First-principles data

According to DFT-PBE, InCu3O2 [Pmma] has a heat of formation of -0.4 eV/atom.

At the DFT-PBE level, EuSrO2 [P2/m] (+3.6% uniaxial strain along [001]) shows a unit cell dimension a of 6.253 Å, a b of 3.594 Å, a cell parameter along the c axis of 9.201 Å, a crystal density of 6.543 g/cm^3, a mean nearest-neighbour distance of 2.562 Å and a minimum first-shell coordination distance d_min of O of 2.546 Å.

At the DFT (LDA) level, ScCu2 [I4/mmm, No. 139] (ε_biax = +1.6% in the (001) plane) shows a lowest ω_opt(Γ) (< 0 if imaginary) of 152.7 cm^-1.

At the DFT-PBE level, LiCdPO4 [I-4, No. 82] (ε_biax = +1.6% in the (110) plane) shows a calculated direct gap E_g,dir of 3.610 eV.

At the SCAN level, LiNbO3-type MgSiO3 shows a calculated E_g of 6.4 eV. When MgSiO3 (enstatite, Pbca) is measured, the band gap is 8.8 eV (300 K, normal-incidence specular reflectance).

At the PBE+D3(BJ) level, InGa3Se3S [P3m1, No. 156] (+1.5% [1-100] uniaxial strain) shows a volume of 25 Å³ per atom.

At the HSE06@PBE level, MoSeS [P-6m2, No. 187] (ε_biax = -0.75% in the (0001) plane) shows a calculated E_g of 0.9 eV. As measured, MoSeS (Janus 1H monolayer, P3m1) has an optical gap of 1.75 eV (monolayer, 77 K, photoluminescence).

At the DFT-r2SCAN level, Ti4Pt3NiGe4 [R3m, No. 160] (ε_biax = +1.5% in the (0001) plane) shows a calculated E_g of 0.9 eV.

At the DFT-PBEsol level, hexagonal close-packed Zr (ε_biax = +1% in the (10-10) plane) shows a mean density of states in a window of roughly ±0.2 eV centred on E_F of 1.054 states/eV per atom, an average Fermi velocity of 3.315 10⁵ m/s, an elastic strain energy of 2.154 meV per atom and a mean biaxial stress (tension positive) of 1.584 GPa.

At the DFT (LDA) level, V2WMoS8 [P-6m2, No. 187] (ε_biax = +1.5% in the (0001) plane) (remark: doubtful) shows a volume of 17 Å³ per atom.

At the r2SCAN+D3(BJ) level, NbMo2TaS8 [P-6m2, No. 187] (P = 4 GPa) shows a unit cell dimension a of 3.213 Å, a cell parameter along the c axis of 23.47 Å, a crystal density of 5.718 g/cm^3, a mean nearest-neighbour distance of 2.419 Å, a minimum first-shell coordination distance d_min of S of 2.403 Å and a longest S bond length in the first coordination shell of 2.436 Å.

At the PET-MAD-S 1.6 (machine-learned potential) level, Au2CuAl [I-4m2, No. 119] shows an elastic tensor component C44 of 19.04 GPa and a ν_H of 0.423.

According to DFT-PBE, InGaPAs [R3m, No. 160] (ε_biax = +1% in the (0001) plane) has a calculated E_g of 0.0 eV.

At the DFT-PBEsol level, FePt2Ni [Cmmm, No. 65] (+2% biaxial strain in (001), no Poisson relaxation) shows a mean nearest-neighbour distance of 2.658 Å, a minimum first-shell coordination distance d_min of Fe of 2.658 Å and a longest Fe bond length in the first coordination shell of 2.755 Å.

According to revPBE+D3(BJ), an isolated sheet of AgP2BiSe6 (+3% in-plane biaxial strain) has a calculated direct gap E_g,dir of 1.454 eV.

At the PBE+D3(BJ) level, ordered W0.75Mo0.25S2 [Imm2, No. 44] (ε_biax = +2.25% in the (010) plane) shows a volume of 18 Å³ per atom.